DFT results

[GGA-PBE] MoReTe4 (space group P-6m2, No. 187): density of states within about 0.2 eV of the Fermi level = 0.587 states/eV per atom, spin polarisation near the Fermi level = 17.80 %, largest spin moment on one atom = 0.358 μB
[GGA-PBEsol] RuNiCuAl3 (space group P3m1, No. 156): calculated band gap = 0.00 eV
[PET-MAD-S 1.6 (machine-learned potential)] ZnGeN2 (space group R3m, No. 160): volume = 11.5 Å³/atom; vs measured: ZnGeN2 (Pna21): volume = 11.40 Å³/atom (diffraction)
[PBE0@PBE] ordered Si1.5Ge1.5N4 (space group Pm, No. 6): calculated smallest direct gap = 5.635 eV